Computed values

Q: What does PBE give for cubic potassium hexachlorotellurate (Fm-3m) (at 1 GPa)?
A: The mh* (harmonic average over directions) is 1.843 m0.

Q: What does PET-OMat-S (machine-learned potential) give for rock-salt lanthanum phosphide (Fm-3m) (remark: without LO-TO splitting)?
A: The highest-frequency Γ mode without LO–TO splitting is 142 cm⁻¹.

Task: estimate the PBEsol result for MoN2V (P-3m1) (biaxially strained by -3% in the (0001) plane) (remark: without LO-TO splitting).
Answer: highest-frequency Γ mode without LO–TO splitting 685 cm⁻¹

Task: estimate the HSE06 result for BiFe2InO6 (R3).
Answer: net magnetic moment μ 0.0 Bohr magnetons per atom

Q: What does LDA+U give for α-ferrous sulfate (Cmcm) (+2.4% strain applied along the [100] axis)?
A: The max. atomic spin moment ms is 3.798 μB.
When unstrained FeSO4 (CrVO4 type, Cmcm) is measured, the ordered moment is 4.1 μB (for Fe).

Task: estimate the PBE+D3(BJ) result for BiF10P (P-1) (ε_biax = +3% in the (010) plane, all other strains zero).
Answer: elastic strain energy 1.823 meV/atom and average in-plane stress (tensile positive) 0.714 GPa

Q: What does PBE give for Al3HgNi12 (P4/mmm)?
A: The atomic volume is 12 A^3/atom.

Task: estimate the PBEsol result for ReS4Zn (P2/m) (at 6 GPa).
Answer: unit-cell edge length a 4.632 angstrom, cell parameter along the b axis 3.603 angstrom, c-axis lattice parameter 5.682 angstrom, density 6.652 g/cc, average distance from each atom to its closest neighbor 2.248 angstrom and distance from rhenium to the closest atom in its first coordination shell 2.305 angstrom

Task: estimate the r2SCAN result for Ag6AuPd (P4/mmm).
Answer: ΔEf -0.1 eV per atom

Task: estimate the revPBE result for SrCuSb (P63/mmc) (+1% uniaxial strain along [0001]).
Answer: atomic volume 28 A^3/atom

Task: estimate the PBEsol0 result for ordered W0.25Mo0.75Se2 (Pmm2) (under +2.4% shear between [100] and [010]).
Answer: calculated Eg 1.9 eV

Task: estimate the PBEsol result for AsBGaSb (P3m1).
Answer: density 5.904 g/cc, average distance from each atom to its closest neighbor 2.257 angstrom, unit-cell edge length a 3.302 angstrom, c-axis lattice parameter 8.256 angstrom and mean distance d_avg of the 4 nearest atoms from the B site 2.095 angstrom

Task: estimate the PET-MAD-S 1.6 (machine-learned potential) result for HfOSi (P4/nmm) (remark: without LO-TO splitting).
Answer: highest-frequency Γ mode without LO–TO splitting 542 cm⁻¹

Q: What does MACE-MPA-0+D3(BJ) (machine-learned potential) give for LaO6Sc2Y (P-3m1)?
A: The C44 is 79.94 GPa, the VRH Poisson's ratio is 0.314, the aggregate compressional wave velocity VP is 6.899 km s⁻¹, the shear sound speed (polycrystalline) is 3.592 km s⁻¹ and the elastic-constant Debye temperature TD is 493.4 K.

Q: What does PBE give for C2N3Ti5 (R-3m)?
A: The atomic volume is 10 A^3/atom.

Q: What does rigid-ion Morse (force field) give for ordered Mg0.5Zn0.5O (Cm) (-1.5% strain applied along the [100] axis)?
A: The atomic volume is 12 A^3/atom.

Task: estimate the PET-OMAD-S (machine-learned potential) result for N4ScTi3 (Pm-3m) (biaxially strained by -2% in the (001) plane).
Answer: atomic volume 9 A^3/atom

Task: estimate the r2SCAN result for NbSi4TaTi2 (Pmmm) (at 2.5 GPa).
Answer: unit-cell edge length a 3.552 angstrom, cell parameter along the b axis 4.493 angstrom, c-axis lattice parameter 7.483 angstrom, density 6.702 g/cc, average distance from each atom to its closest neighbor 2.562 angstrom and mean distance d_avg of the 12 nearest atoms from the Ta site 2.811 angstrom

Q: What does PBEsol give for Ag2CO3 (silver carbonate) (P21/m)?
A: The atomic volume is 12 A^3/atom.
Experiment gives it a volume of 12.57 Å³/atom (diffraction).

Task: estimate the PBEsol result for HfO8Sn3 (P-4m2).
Answer: atomic volume 11 A^3/atom

Q: What does PBEsol give for H6LaO6Y (P-6) (biaxially strained by -1.2% in the (0001) plane)?
A: The CBM effective mass is 0.54 m0.

Q: What does HSE06+D3(BJ) give for ordered Sn0.75Ge0.25Se2 (P2/m)?
A: The calculated Eg is 0.7 eV.

Q: What does r2SCAN give for LaAlTa2S8 (C2)?
A: The density is 4.716 g/cc, the average distance from each atom to its closest neighbor is 2.383 angstrom, the unit-cell edge length a is 7.804 angstrom, the cell parameter along the b axis is 14.03 angstrom, the c-axis lattice parameter is 6.005 angstrom and the ∠(a, c) of the conventional cell is 122.9 degrees.

Task: estimate the PBEsol result for YAl7N8 (Cmmm).
Answer: density 4.431 g/cc, average distance from each atom to its closest neighbor 2.009 angstrom, unit-cell edge length a 5.915 angstrom, cell parameter along the b axis 8.313 angstrom, c-axis lattice parameter 5.942 angstrom and mean distance d_avg of the 6 nearest atoms from the Al site 2.073 angstrom

Q: What does rev-vdW-DF2 give for Br6FeMn (R3) (biaxially strained by +2.4% in the (0001) plane)?
A: The atomic volume is 27 A^3/atom.

Q: What does MACE-MPA-0 (machine-learned potential) give for AlB2-type ScB2 (P6/mmm) (at 6 GPa)?
A: The atomic volume is 10 A^3/atom.
As measured, ScB2 (P6/mmm) at ambient pressure has a volume of 10.08 Å³/atom (diffraction).

Q: What does PBE give for a 2D sheet of Br6CrFe (+1.6% in-plane biaxial strain) (remark: not the ground state)?
A: The net magnetic moment μ is 1.0 Bohr magnetons per atom.

Q: What does r2SCAN give for ordered Ge0.5Si0.5O2 (P-6m2)?
A: The CBM effective mass is 0.54 m0.

Q: What does PBE give for AlAsBa2Se6 (P4/mmm)?
A: The atomic volume is 27 A^3/atom.

Task: estimate the LDA result for rutile nickel fluoride (ε_biax = +3% in the (001) plane, all other strains zero) (remark: doubtful).
Answer: calculated Eg 0.0 eV
In experiments on unstrained NiF2 (P42/mnm), the band gap is 9.0 eV.

Task: estimate the PBE result for Br3ISiZn4 (P-43m).
Answer: atomic volume 30 A^3/atom

Q: What does PBE+D3(BJ) give for ScSbTe3 (P3m1)?
A: The atomic volume is 34 A^3/atom.